Crystal	Space group	System	Method	Remark	Result	experimental value
wurtzite MgS	P6$_{3}$mc	-	r2SCAN+rVV10	-	ΔE$_{f}$ -1.65 eV atom⁻¹	MgS (rock-salt, Fm-3m): formation enthalpy = -351 kJ/mol (298 K)
AlTlF$_{4}$	C2/c	-	r2SCAN meta-GGA	-	volume per atom 13.6 Å3/atom	AlTlF4 (P4/mmm): volume = 14.36 Å³/atom (diffraction)
c-BAs	-	(110) slab	r2SCAN+rVV10	-	specific surface energy 1.81 J/m^2	-
Mg$_{4}$Te$_{3}$S	Pmm2	temperature: 300, mass of: Mg, mass: 112.4	Boltzmann equation in r2SCAN+rVV10, with Mg's mass set to 112.4	-	κ$_{l}$,avg (300 K, BTE, r2SCAN, mass of one element modified) 5.64 W/mK; phonon thermal conductivity κ$_{ph}$ in the highest-κ direction at 300 K, from the Boltzmann equation with r2SCAN and a modified mass for one element 6.52 W/mK; κ$_{lat}$ along the lowest-conductivity axis (T = 300 K, BTE, r²SCAN, mass of one atomic species changed) 4.93 W/mK; r2SCAN-BTE phonon thermal conductivity anisotropy factor (highest/lowest direction) at 300 K after changing the atomic mass of one element 1.32; direction-averaged κ$_{L}$ at 300 K without isotope scattering (r2SCAN phonon BTE, modified atomic mass for one element) 5.87 W/mK; average frequency-normalised phonon broadening at 300 K from Boltzmann transport in r2SCAN with a modified mass for one element 1.10 %	-
cubic SnBaO$_{3}$	-	-	r2SCAN meta-GGA	-	a-axis lattice thermal conductivity at 300 K (r2SCAN, phonon BTE) 8.47 W/mK; phonon thermal conductivity along b at 300 K from r²SCAN Boltzmann transport calculations 8.47 W/mK; c-axis κ$_{lat}$ at 300 K from first-principles Boltzmann transport (r²SCAN) 8.47 W/mK; phonon mean free path at 50% cumulative lattice thermal conductivity at 300 K (BTE, r2SCAN) 15.4 nm; lattice contribution to the thermal conductivity at 300 K (directional average, single isotope per element, r2SCAN + BTE) 8.56 W/mK; four-phonon contribution to the total scattering rate of heat-carrying phonons at 300 K (BTE, r2SCAN) 11.7 %	thermal conductivity = 13.2 W/(m K) (single crystal, 300 K, 3-omega), thermal conductivity = 9.7 W/(m K) (polycrystal, 95% dense, 295 K, from thermal diffusivity and heat capacity)
AlGaCdS$_{4}$	I$\bar{4}$	-	HSE06 hybrid DFT	-	net magnetization 0.00 μB per atom	-
Zn$_{3}$CdSe$_{4}$	Pmn2$_{1}$	-	HSE06 hybrid DFT	-	ΔE$_{f}$ -0.84 eV atom⁻¹	-
Ba5Rh6O18	Im-3	(110) surface	r2SCAN meta-GGA	perhaps lowered by a distortion	specific surface energy 0.72 J/m^2	-